Simulation summary

C12H12N2Po2 (P-1) was studied in rVV10, where its orientationally averaged effective hole mass (harmonic average) equals 0.543 m_e, its Hill shear modulus equals 5.29 GPa, its Young's modulus (Voigt–Reuss–Hill average) equals 13.92 GPa and its Poisson's ratio (Hill) equals 0.315.
Within DFT-r2SCAN, NbV4Rh5 (P4/mmm) is found to have a ΔEf of -0.4 eV per atom.
Within DFT-PBEsol, AuInS2 (P4_2/m) (+0.5% biaxial strain in the (001) plane) (remark: doubtful: it relaxed to a cell whose proportions differ from the given one's by over 8%) is found to have an average volume per atom of 29 A^3/atom.
Within DFT-PBEsol, HfZrLiCuSn4 (Pmm2) is found to have a reflectance R at λ = 589 nm of 53.23 %, a n(589 nm) of 3.561, a k (589 nm) of 3.107, a n(193 nm) of 1.015 and a k (193 nm) of 2.618.
Within rMS-RPBEl, Ba2BiPO6 (Fm-3m) (remark: doubtful) is found to have an orientationally averaged effective hole mass (harmonic average) of 1.098 m_e.
Within r²SCAN+rVV10, CO2 (P4_2/mnm) (at 2 GPa) (remark: without LO-TO splitting) is found to have a maximum zone-center phonon frequency (no LO-TO splitting) of 2369 cm^-1. When CO2 (alpha-CO2 (cubic), Pa-3) is measured, the highest zone-centre phonon is 2344 cm⁻¹ (film, 65 K, infrared transmission spectroscopy).
Hg2PbSiP4 (I-4) was studied in DFT-HSE06, where its average volume per atom equals 24 A^3/atom.
Within DFT-PBEsol, BaGa2Se4 (Cccm) (+2.25% biaxial strain in the (010) plane) is found to have an average volume per atom of 29 A^3/atom.